First-principles data

DFT-r2SCAN gives ScZr$_{2}$Au$_{3}$Al$_{3}$ intermetallic (space group No. 38) (+2% isotropic strain within the (001) plane) a lattice constant a of 4.197 Å, a lattice constant b of 12.01 Å, a lattice constant c of 6.745 Å, a density of 8.785 g/cm³, a mean distance to the nearest neighbour of 2.704 Å and a shortest distance from Zr to its first shell of neighbours of 2.894 Å.

PBEsol+D3(BJ) gives hexagonal dilithium peroxide a mean electron mass of 0.93 electron masses.

DFT-r2SCAN gives Li3Ag2Cu (space group Amm2) (-2% biaxial strain in the (001) plane) a longest distance from Ag to its first shell of neighbours of 2.899 Å and a strain normal to the (001) plane of 2.197 %.

r²SCAN+rVV10 predicts that niobium hemicarbide (space group No. 164) (sheared by +3.6% between the [1-100] and [11-20] axes) has a density of states within about 0.2 eV of the Fermi level of 0.330 states/eV per atom and a mean Fermi velocity of 3.261 10⁵ m/s.

HSE06+D3 predicts that C$_{3}$H$_{3}$N$_{7}$O$_{3}$ (space group No. 2) (+1.6% isotropic strain within the (100) plane) has a calculated smallest direct gap of 4.476 eV, a hole mass (harmonic mean over directions) of 4.639 m_e, an energy relative to the unstrained cell of -0.117 meV/atom and a mean in-plane stress, positive in tension of 0.338 GPa.

r²SCAN50 gives Ca3GeO (space group Imma) (+0.75% uniaxial strain along [010]) a calculated band gap of 2.4 eV. Experimentally, Ca3GeO (Imma) has an optical gap of 0.8 eV (from a Tauc plot for a direct gap, at room temperature, by diffuse reflectance, on a pressed powder).

rMS-RPBEl gives ordered Nb$_{0.75}$Ta$_{0.25}$Mo (space group No. 123) a volume of 17 Å³ per atom.

DFT-HSE06 gives cubic barium zirconium oxide (space group No. 221) (-1% isotropic strain within the (110) plane) a calculated band gap of 4.7 eV. Experiment gives unstrained BaZrO3 (Pm-3m) a band gap of 4.93 eV (powder, diffuse reflectance).